Computed values

cubic Mg$_{6}$SnS$_{8}$ in No. 225
functional: DFT-PBEsol
remark: without LO-TO splitting
top zone-centre optical mode: 359 cm⁻¹

trigonal RbInSnBr$_{6}$ in No. 149
functional: MACE-MPA-0 (machine-learned potential)
remark: without LO-TO splitting
top zone-centre optical mode: 170 cm⁻¹

orthorhombic CaSnO$_{3}$ in No. 63, +1% uniaxial deformation along [100]
functional: DFT-r2SCAN
remark: without LO-TO splitting
top zone-centre optical mode: 693 cm⁻¹

tetragonal Zn$_{3}$Cu in No. 139, using the Au$_{3}$Cu cell parameters
functional: DFT-PBEsol
remark: without LO-TO splitting
top zone-centre optical mode: 125 cm⁻¹

rhombohedral ZnSe in No. 160, (0001) in-plane biaxial strain of +2%
functional: DFT-PBEsol
remark: without LO-TO splitting
top zone-centre optical mode: 230 cm⁻¹
observed: unstrained ZnSe (zinc blende, F-43m): highest zone-centre phonon = 205 cm⁻¹ (powder, 300 K, Raman scattering)

Sr6Cu2AuBi3 in Immm
functional: DFT-PBEsol
remark: without LO-TO splitting
top zone-centre optical mode: 132 cm⁻¹

tetragonal Au$_{2}$Ag$_{2}$SnSb in No. 107
functional: DFT-PBEsol
remark: without LO-TO splitting
top zone-centre optical mode: 145 cm⁻¹

In4S3SeTe2 in R3m
functional: rVV10
remark: without LO-TO splitting
top zone-centre optical mode: 248 cm⁻¹

hexagonal SrCdSi in No. 194
functional: DFT-r2SCAN
remark: without LO-TO splitting
top zone-centre optical mode: 275 cm⁻¹

Rb2MoCl4Br2 in I4/mmm, on the lattice of Cs2MoCl4Br2
functional: DFT-r2SCAN
remark: without LO-TO splitting
top zone-centre optical mode: 318 cm⁻¹

tetragonal BaO$_{2}$
functional: DFT-PBEsol
remark: without LO-TO splitting
top zone-centre optical mode: 919 cm⁻¹
observed: highest zone-centre phonon = 843 cm⁻¹ (powder, Raman)

trigonal Ga$_{3}$AlAs$_{2}$Sb$_{2}$ in No. 156, (11-20) in-plane biaxial strain of -3%
functional: DFT-r2SCAN
remark: without LO-TO splitting
top zone-centre optical mode: 374 cm⁻¹

orthorhombic Pt$_{5}$PdSi$_{3}$ in No. 38
functional: PET-OMat-S (machine-learned potential)
remark: without LO-TO splitting
top zone-centre optical mode: 388 cm⁻¹

cubic CaZrF6 in Fm-3m, +0.8% biaxial strain in the (001) plane
functional: DFT-r2SCAN
remark: without LO-TO splitting
top zone-centre optical mode: 619 cm⁻¹
observed: unstrained CaZrF6 (Fm-3m): highest zone-centre phonon = 637 cm⁻¹ (powder, 295 K, micro-Raman)

Nb3Mo in Immm
functional: HSE03
remark: without LO-TO splitting
top zone-centre optical mode: 241 cm⁻¹

orthorhombic W$_{2}$Co$_{3}$Al in No. 65, (001) in-plane biaxial strain of -3.6%
functional: PET-OMat-S (machine-learned potential)
remark: without LO-TO splitting
top zone-centre optical mode: 440 cm⁻¹

hexagonal Nb$_{2}$ZnC in No. 194
functional: DFT-r2SCAN
remark: without LO-TO splitting
top zone-centre optical mode: 648 cm⁻¹

rhombohedral BaB$_{2}$HfO$_{6}$ in No. 148
functional: DFT-HSE06
remark: without LO-TO splitting
top zone-centre optical mode: 1279 cm⁻¹

trigonal ordered ZrS$_{1.5}$Te$_{0.5}$ in No. 156, (0001) in-plane biaxial strain of -0.5%
functional: r2SCAN+rVV10
remark: without LO-TO splitting
top zone-centre optical mode: 335 cm⁻¹

rhombohedral Sr$_{2}$Pd$_{3}$In in No. 166
functional: DFT-HSE06
remark: without LO-TO splitting
top zone-centre optical mode: 195 cm⁻¹

monoclinic GaAl$_{3}$N$_{3}$P in No. 8
functional: PET-MAD-S 1.6 (machine-learned potential)
remark: without LO-TO splitting
top zone-centre optical mode: 675 cm⁻¹

1T-HfSe$_{2}$, +1.5% shear deformation between [1-100] and [0001]
functional: MACE-MPA-0+D3(BJ) (machine-learned potential)
remark: without LO-TO splitting
top zone-centre optical mode: 212 cm⁻¹

orthorhombic In$_{3}$AlP$_{2}$N$_{2}$ in No. 25
functional: DFT-PBEsol
remark: without LO-TO splitting
top zone-centre optical mode: 495 cm⁻¹

orthorhombic Ba$_{2}$CdF$_{6}$ in No. 71
functional: SevenNet-0 (machine-learned potential)
remark: without LO-TO splitting
top zone-centre optical mode: 328 cm⁻¹